Simulation summary

Co<sub>10</sub>CuFe in #8 by DFT (PBEsol) => volumetric mass density 9.360 g/cc, ⟨d<sub>NN</sub>⟩ 2.437 Å, length of lattice vector a 4.938 Å, b lattice parameter 7.984 Å, unit-cell parameter c 6.499 Å, ∠(a, c) of the conventional cell 101.1 deg
cupric oxide in #160, +2.4% biaxial strain parallel to (0001) by r2SCAN meta-GGA => V/N 11.4 Å3/atom; vs observed: unstrained CuO (C2/c): volume 10.11 Å³/atom (diffraction)
C<sub>4</sub>N<sub>5</sub>O<sub>3</sub> in #2, external pressure of 4.5 GPa by rVV10 => electronic density of states near the Fermi level (within about 0.4 eV) 0.195 states/eV per atom
CuLa<sub>3</sub>S<sub>7</sub>Zr in #173, -2.4% biaxial strain parallel to (10-10) by r2SCAN meta-GGA => calculated minimum direct band gap 2.117 eV
Au<sub>5</sub>K<sub>7</sub>O<sub>16</sub>Sb<sub>4</sub> in #3 by DFT (PBEsol) => volumetric mass density 6.641 g/cc, ⟨d<sub>NN</sub>⟩ 2.148 Å, length of lattice vector a 7.668 Å, b lattice parameter 7.064 Å, unit-cell parameter c 9.246 Å, ∠(a, c) of the conventional cell 91.94 deg
C<sub>18</sub>H<sub>14</sub>O<sub>2</sub>Se<sub>2</sub> in #2, external pressure of 1 GPa by rVV10 => minimum optical phonon frequency ω<sub>min</sub> at the Γ point (imaginary modes negative) 49.75 cm-1
BiTeCl, sheet by r2SCAN meta-GGA (remark: doubtful) => E<sub>vac</sub> − E<sub>CBM</sub> 4.08 eV
AgHSe in #9 by DFT (PBEsol) => minimum optical phonon frequency ω<sub>min</sub> at the Γ point (imaginary modes negative) 44.94 cm-1, threshold energy for strong absorption (10 per micrometer) 1.947 eV, reflectance R at λ = 589 nm 31.26 %, index of refraction n for 589 nm light 3.400, Im(ñ) at 589 nm 0.651, index of refraction n for 193 nm light 1.967